Simulation summary

Compound, Space group, Functional, Volume per atom [A^3/atom], measured
Sc2Ge2S5, "P-3m1, #164", rev-vdW-DF2, 21, -
InSb (indium antimonide), "P4/mmm, #123", PET-OMat-S (machine-learned potential), 29, InSb (F-43m): volume 34.12 Å³/atom (diffraction)
NbMoS2Se2, P-6m2, PBE+D3(BJ), 19, -
CdMg2O3, "C2/m, #12", DFT-LDA, 10, -